{"formula": "Ti₂MoAlN₂ (titanium molybdenum aluminum nitride)", "sg": "Imm2", "case": "at a pressure of 8 GPa", "xc": "HSE06", "V/N [Å^3/atom]": 11}
{"formula": "ordered Cd₀.₅Hg₀.₅S", "sg": "Cm", "xc": "HSE06", "V/N [Å^3/atom]": 26}
{"formula": "PbSnSSe", "sg": "P2/m", "case": "biaxial ε_∥ = -0.8%, (010) plane", "xc": "PBEsol", "V/N [Å^3/atom]": 26}
{"formula": "antifluorite Li₂O", "case": "-1% uniaxial strain parallel to [001]", "experiment": "unstrained Li2O (Fm-3m): volume 8.19 Å³/atom (diffraction)", "xc": "PET-MAD-S 1.6 (machine-learned potential)", "V/N [Å^3/atom]": 8}
{"formula": "intermetallic Ag₃TiAl₄", "sg": "P4/mmm", "xc": "TM", "V/N [Å^3/atom]": 16}
{"formula": "ordered Hf₀.₅Zr₀.₅S₂", "sg": "P2/m", "case": "-3% uniaxial strain parallel to [010]", "xc": "r2SCAN+rVV10", "V/N [Å^3/atom]": 22}
{"formula": "MgHg₄STe₄", "sg": "Imm2", "case": "-2% uniaxial strain parallel to [001]", "xc": "r²SCAN", "V/N [Å^3/atom]": 33}
{"formula": "Pt4Ta3Nb", "sg": "I4/mmm", "xc": "r2SCAN+D3(BJ)", "V/N [Å^3/atom]": 16}
{"formula": "AlB₂N₃", "sg": "Imm2", "xc": "LDA", "V/N [Å^3/atom]": 7}
{"formula": "AgAuAl₂S₄ (silver gold aluminum sulfide)", "sg": "I-4", "xc": "TM", "V/N [Å^3/atom]": 21}
{"formula": "Cd5ZnSe2S2Te2", "sg": "Cm", "xc": "PET-MAD-S 1.6+D3(BJ) (machine-learned potential)", "V/N [Å^3/atom]": 28}
{"formula": "AlB2-type YB₂", "sg": "P6/mmm", "experiment": "volume 12.12 Å³/atom (diffraction)", "xc": "rMS-RPBEl", "V/N [Å^3/atom]": 12}
{"formula": "ScSnSbTe₄", "sg": "R3m", "case": "+1% uniaxial strain parallel to [0001]", "xc": "optB88-vdW", "V/N [Å^3/atom]": 33}
{"formula": "Tl2CdZnF6", "sg": "P4/mmm", "case": "+2.4% biaxial strain in the (001) plane", "xc": "SevenNet-0 (machine-learned potential)", "V/N [Å^3/atom]": 17}
{"formula": "Mg₂CdO₃ (magnesium cadmium oxide)", "sg": "P-3m1", "xc": "PET-OMat-S (machine-learned potential)", "V/N [Å^3/atom]": 11}
{"formula": "CaNi4SiP2", "sg": "P4/mmm", "xc": "AM05", "V/N [Å^3/atom]": 13}
{"formula": "CuBaF₃ (copper barium fluoride)", "sg": "Pm-3m", "xc": "r²SCAN", "V/N [Å^3/atom]": 15}
{"formula": "RbBrF₂", "sg": "P6₃/mmc", "case": "biaxial ε_∥ = -2%, (0001) plane", "xc": "revTPSS", "V/N [Å^3/atom]": 28}
{"formula": "intermetallic Pd₂AgZn", "sg": "Fm-3m", "xc": "PBEsol", "V/N [Å^3/atom]": 15}
{"formula": "Cs₂Cu₂Cl₂IBr", "sg": "Amm2", "case": "+3% uniaxial strain parallel to [001]", "xc": "optPBE-vdW", "V/N [Å^3/atom]": 33}
{"formula": "ErPdCu4", "sg": "F-43m", "xc": "SevenNet-0 (machine-learned potential)", "V/N [Å^3/atom]": 14}
{"formula": "intermetallic MoZn₂Al", "sg": "P4/mmm", "xc": "OFR2", "V/N [Å^3/atom]": 14}
{"formula": "intermetallic CdAu₅Al", "sg": "P4/mmm", "xc": "OFR2", "V/N [Å^3/atom]": 18}
{"formula": "TaO", "sg": "R-3m", "experiment": "TaO (Fm-3m): volume 10.50 Å³/atom (diffraction)", "xc": "r2SCAN+SOC", "V/N [Å^3/atom]": 11}